Calculated properties

Calculations on ε-Au3In with PET-MAD-S 1.6 (machine-learned potential) yield an average volume per atom of 18.7 Å^3/atom. As measured, it has a volume of 17.98 Å³/atom (diffraction).
With r2SCAN+rVV10, we obtain for CaSn3O4 [Cm, #8] (under an applied pressure of 2 GPa) an average volume per atom of 16.1 Å^3/atom.
Calculations on ordered Cd0.5Hg0.5Te0.875Se0.125 [P3m1, #156] ((10-10) plane strained biaxially by +1.6%) with PBEsol yield an average volume per atom of 34.2 Å^3/atom.
With PBE, we obtain for Sn7Si5 [P3m1, #156] ((0001) plane strained biaxially by -1%) an average volume per atom of 29.0 Å^3/atom.
Calculations on Gd3Pd20As6 [Fm-3m, #225] with PBE+U yield an average volume per atom of 17.2 Å^3/atom.
With PBE, we obtain for Nb3Te4 [P63/m, #176] an average volume per atom of 26.5 Å^3/atom. When Nb3Te4 (P63/m) is measured, the volume is 25.69 Å³/atom (diffraction).
Calculations on Ruddlesden-Popper Sr2ZrO4 ((001) plane strained biaxially by -3%) with BLYP yield an average volume per atom of 15.7 Å^3/atom.
Calculations on ordered Zn0.25Cd0.75O [P-43m, #215] ((111) plane strained biaxially by +0.5%) with PBE yield an average volume per atom of 15.8 Å^3/atom.